| compound | symmetry | system | theory | remark | result | observed |
|---|---|---|---|---|---|---|
| triclinic C31H16Br2N9 | P-1, triclinic | at 3 GPa | B1WC | - | theoretical lowest direct bandgap 0.471 eV | - |
| CrTi5ZrN7 | R3m | - | SevenNet-l3i5 (machine-learned potential) | - | mean atomic volume 10 Å3/atom | - |
| Co3Pd4Ni | Pmm2 | -0.5% uniaxial strain along [010] | HSE06 | - | total magnetic moment per atom 1.1 μ_B/atom | - |
| Mn6CN2 | P-31m | at 10 GPa | PBEsol | - | bulk modulus B_0 279 GPa | - |
| tetragonal AuCoCaSi2 | I-4m2, tetragonal | - | WC | - | total magnetic moment per atom 0.2 μ_B/atom | - |
| monoclinic Mn2FeTe4 | C2/m, monoclinic | - | r2SCAN | - | theoretical band gap 0.0 eV | - |
| γ-Ni3Mo | - | +2.4% biaxial strain in the (010) plane | PET-OMat-S (machine-learned potential) | - | mean atomic volume 12 Å3/atom | unstrained Ni3Mo (Pmmn): volume 11.90 Å³/atom (diffraction) |
| hexagonal strontium nickelate | P6_3/mmc, hexagonal | - | vdW-DF | - | mean atomic volume 13 Å3/atom | - |
| Na2IrF6 | P-31m | +0.5% biaxial strain in the (0001) plane | HSE06 | - | mean atomic volume 14 Å3/atom | - |
| rhombohedral Hg3BeSTe3 | R3m, rhombohedral | - | r2SCAN | - | formation enthalpy -0.2 eV per atom | - |
| RbCrVCl6 | P-31c | +0.5% biaxial strain in the (0001) plane | r2SCAN | - | mean atomic volume 28 Å3/atom | - |
| Ga5Bi2AsSb2 | I-4m2 | - | HSE06 | doubtful: it includes the strain energy of another functional's geometry | formation enthalpy -0.2 eV per atom | - |
| orthorhombic CdPt5 | Cmmm, orthorhombic | - | WC | - | mean atomic volume 16 Å3/atom | - |
| hexagonal PbMn3 | P6_3/mmc, hexagonal | at 2 GPa | PBEsol | - | mean atomic volume 14 Å3/atom | - |
| hexagonal Hg3Ni2Y3 | P-62m, hexagonal | - | OFR2 | - | DOS within ~0.2 eV of E_F 0.664 states/eV per atom | - |
| monoclinic In2Sc3Y3N8 | P2/m, monoclinic | - | PBEsol | - | harmonic mean of the directional hole effective masses 0.400 m0 | - |
| tetragonal magnesium acetylide (MgC2) | P4_2/mnm, tetragonal | +0.75% biaxial strain in the (110) plane | r2SCAN50 | - | theoretical lowest direct bandgap 6.633 eV | - |
| orthorhombic VTlF8 | Amm2, orthorhombic | +1% uniaxial strain along [001] | M06-SX | - | theoretical lowest direct bandgap 4.732 eV | - |
| delta-gallium selenide | P6_3mc, hexagonal | +1.2% shear strain between [11-20] and [0001] | HSE06+D3 | - | average nearest-neighbor distance 2.454 Å; min. Se–1NN distance 2.457 Å; longest center-to-vertex distance in the Se coordination polyhedron 2.458 Å | - |
| Zr2CrMnCo2 | Cmcm | - | PBEsol | doubtful | total magnetic moment per atom 0.2 μ_B/atom | - |
| trigonal ordered Al0.5Ga0.5P0.75As0.25 | P3m1, trigonal | - | r2SCAN | - | theoretical lowest direct bandgap 1.823 eV | - |
| cubic Pt6Ti2B | Fm-3m, cubic | - | PBEsol | - | DOS within ~0.2 eV of E_F 1.404 states/eV per atom; spin polarisation near the Fermi level 45.44 %; highest spin moment of any atom 0.783 μ_B | - |
| tetragonal AlPd7 | I4/mmm, tetragonal | +0.8% biaxial strain in the (001) plane | MEAM (force field) | - | E_strain 1.181 meV atom⁻¹; ⟨σ_∥⟩ (tension positive) 1.768 GPa | - |
| monoclinic ordered MnP0.25Sb0.625As0.125 | Cm, monoclinic | - | HSE06 | - | total magnetic moment per atom 1.6 μ_B/atom | - |